{"compound": "monoclinic Ti4CrWAl2Ga2", "space_group": "P2/m, No. 10", "system": "2 + 2 superlattice", "method": "r²SCAN", "volume [Å³ per atom]": 16.1}
{"compound": "CoIrNiPtCu6", "space_group": "Pm", "system": "1 + 1 superlattice", "method": "HSE06", "calculated band gap [eV]": 0.00}
{"compound": "tetragonal KAu2As", "space_group": "I-42d, No. 122", "method": "r²SCAN", "mean electron mass [electron masses]": 0.28}
{"compound": "Sc2BiSb", "space_group": "P3m1", "system": "2 + 2 superlattice", "method": "MACE-MPA-0 (machine-learned potential)", "volume [Å³ per atom]": 26.6}
{"compound": "A15 V3Ir", "method": "PBEsol", "lattice constant a [Å]": 4.728, "density [g/cm³]": 10.84, "mean distance to the nearest neighbour [Å]": 2.434, "mean distance from Ir to its 12 nearest neighbours [Å]": 2.643, "experimental value": "a = 4.785 Å (Cr3Si type)"}
{"compound": "IrSiP", "space_group": "Pmn21", "method": "PBEsol", "volume [Å³ per atom]": 15.0}
{"compound": "PdAg4", "space_group": "Immm", "method": "EAM (force field)", "elastic Debye temperature [K]": 234.5}
{"compound": "hexagonal BaHOCl", "space_group": "P63mc, No. 186", "method": "PBEsol+D3(BJ)", "energy of formation [eV per atom]": -2.37, "experimental value": "BaCl2Ba(OH)2 (phase not stated): formation enthalpy -1824.4 kJ/mol, or -2.3636 eV/atom (298 K)"}
{"compound": "wurtzite zinc sulfide", "space_group": "P63mc, No. 186", "method": "CHGNet 0.3.0 (machine-learned potential)", "shear modulus (Hill average) [GPa]": 22.68, "Young's modulus (Hill average) [GPa]": 61.14, "elastic constant C11 [GPa]": 100.2, "elastic constant C12 [GPa]": 48.29, "elastic constant C13 [GPa]": 49.35, "elastic constant C33 [GPa]": 109.6, "experimental value": "shear modulus 33.3 GPa (single crystal), Young's modulus 87.3 GPa (single crystal), C11 131.2 GPa, C12 66.3 GPa, C13 45 GPa (wurtzite (2H), single crystal, 298 K), C33 140.8 GPa"}
{"compound": "tetragonal ordered PdAl0.5Ga0.5", "space_group": "P4/mmm, No. 123", "system": "1 + 1 superlattice", "method": "r²SCAN", "energy of formation [eV per atom]": -0.73}
{"compound": "tetragonal Hg2SnGeAs2P2", "space_group": "P-4, No. 81", "system": "2 + 2 superlattice", "method": "PBEsol", "volume [Å³ per atom]": 25.1}
{"compound": "hexagonal Hf6MnInBi", "space_group": "P-6, No. 174", "method": "r²SCAN", "density [g/cm³]": 12.70, "mean distance to the nearest neighbour [Å]": 2.815, "lattice constant a [Å]": 7.890, "lattice constant c [Å]": 3.516, "mean distance from Hf to its 2 nearest neighbours [Å]": 2.794}
{"compound": "Ni3Si", "space_group": "Pm-3m", "method": "r²SCAN", "volume [Å³ per atom]": 10.4}
{"compound": "orthorhombic Pt2Rh2CuAl3", "space_group": "Pmmm, No. 47", "system": "3 + 3 superlattice", "method": "r²SCAN", "density [g/cm³]": 11.32, "mean distance to the nearest neighbour [Å]": 2.563, "lattice constant a [Å]": 3.230, "lattice constant b [Å]": 8.191, "lattice constant c [Å]": 12.31, "mean distance from Rh to its 8 nearest neighbours [Å]": 2.595}
{"compound": "HfRh2As2", "space_group": "P-3m1", "method": "PET-OMat-S (machine-learned potential)", "volume [Å³ per atom]": 17.6}
{"compound": "orthorhombic Ta3Ti3WIr5", "space_group": "Cmmm, No. 65", "system": "2 + 2 superlattice", "method": "r²SCAN", "mean distance from Ta to its 14 nearest neighbours [Å]": 2.971}